- HgCd4Te5 in R3m: HSE06 computed smallest direct band-gap energy Eg,dir 1.03 eV, computed E_gap with SO coupling 0.73 eV [expt.: HgCd4Te5 (alloy, F-43m): band gap = 1.05 eV (300 K, optical transmission)]
- BiCd2BF4 in I-42d: HSE06 computed smallest direct band-gap energy Eg,dir 1.82 eV, volumetric mass density 4.12 g/cm^3, formation energy with respect to competing phases -2 meV atom⁻¹
- KFe2P2 in I4/mmm: r2SCAN computed smallest direct band-gap energy Eg,dir 0.26 eV
- Sb4TeSe5 in R3m: HSE06 computed smallest direct band-gap energy Eg,dir 0.25 eV
- Sr2MgF6 in P-3m1: r2SCAN0 computed smallest direct band-gap energy Eg,dir 11.08 eV, volumetric mass density 4.70 g/cm^3
- cadmium(II) telluride in Pm-3n: HSE06 computed smallest direct band-gap energy Eg,dir 1.53 eV [expt.: CdTe (cubic, F-43m): band gap = 1.45 eV]
- gallium(III) arsenate in P21/c: r2SCAN computed smallest direct band-gap energy Eg,dir 1.91 eV
- strontium metaborate in Pbcn: HSE06 computed smallest direct band-gap energy Eg,dir 6.93 eV
- AgGaGeSiP4 in I-4: HSE06 computed smallest direct band-gap energy Eg,dir 1.36 eV, computed E_gap with SO coupling 1.24 eV
- CdI2-type platinic oxide: HSE06 computed smallest direct band-gap energy Eg,dir 3.51 eV
- gallium monoselenide in Pnnm: HSE06 computed smallest direct band-gap energy Eg,dir 2.16 eV, computed E_gap with SO coupling 1.72 eV [expt.: GaSe (hexagonal layered): smallest direct gap = 2.2 eV; GaSe (phase not stated): band gap = 2.0 eV (approximate value)]
- AlCrP2O2N4 in P-1: HSE06 computed smallest direct band-gap energy Eg,dir 3.79 eV